DFT results

ordered Hg0.2Zn0.8S0.2Te0.8 (space group #22) was studied in optPBE-vdW, where its average volume per atom equals 29.2 Å³ per atom.
AlAgS2 (space group #33) was studied in r²SCAN+D4, where its average volume per atom equals 21.0 Å³ per atom. In the lab, AlAgS2 (P3m1) shows a volume of 18.14 Å³/atom (diffraction).